* InB3O6 in P63mc, hexagonal: r²SCAN volume per atom 12 A^3/atom
* Ti4SnO10 in P-1: r²SCAN volume per atom 11 A^3/atom
* PrPd2Cu2Ag in Imm2: r²SCAN volume per atom 17 A^3/atom
* Ni5Ti3 in P4/mmm, tetragonal: r²SCAN volume per atom 12 A^3/atom
* CoThC2 in Amm2, orthorhombic: r²SCAN volume per atom 13 A^3/atom
* Pd5AgSe8 in F-43m, cubic: r²SCAN volume per atom 22 A^3/atom
* Zn3AsO7B in Pna21, orthorhombic: r²SCAN volume per atom 11 A^3/atom
* FeZn6 in Fm-3m: r²SCAN volume per atom 14 A^3/atom
* Li2WO4-IV in C2/c: r²SCAN volume per atom 10 A^3/atom [observed: volume 10.36 Å³/atom (diffraction)]
* Pd3As in I-4: r²SCAN volume per atom 15 A^3/atom
* Sc2CaO4 in Cmcm, orthorhombic: HSEsol volume per atom 12 A^3/atom [observed: Sc2CaO4 (Pnma): volume 11.80 Å³/atom (diffraction)]
* GaCd2CuTe4 in I-42m, tetragonal: r²SCAN volume per atom 31 A^3/atom
* Sc5As3 in Pnma: r2SCAN+rVV10 volume per atom 20 A^3/atom
* Mo8Y7BaF48 in R-3, rhombohedral: r2SCAN+U volume per atom 17 A^3/atom
* ZnNi3Y4 in Pmm2, orthorhombic: r²SCAN volume per atom 21 A^3/atom
* orthorhombic YFeO3 in Pnma: r²SCAN volume per atom 11 A^3/atom [observed: volume 11.19 Å³/atom (diffraction)]
* Zn4Pt2La in P42/mnm, tetragonal: r²SCAN volume per atom 18 A^3/atom
* Th3Ni3Sn4 in I-43d: r²SCAN volume per atom 23 A^3/atom
* ordered Sr0.5Ca0.5S in P4/mmm, tetragonal: r²SCAN volume per atom 25 A^3/atom
* ZnMn7N2 in P4/mmm, tetragonal: r2SCAN+rVV10 volume per atom 12 A^3/atom
* ordered BaHf0.1875Zr0.0625Ti0.75O3 in I4mm, tetragonal: HSE volume per atom 13 A^3/atom
* In2Ca in P63/mmc, hexagonal: r²SCAN volume per atom 27 A^3/atom
* V4FeNiO12 in P2/m, monoclinic: r²SCAN volume per atom 11 A^3/atom
* tetragonal MoZnSr2O6: HSE volume per atom 12 A^3/atom [observed: volume 12.46 Å³/atom (diffraction)]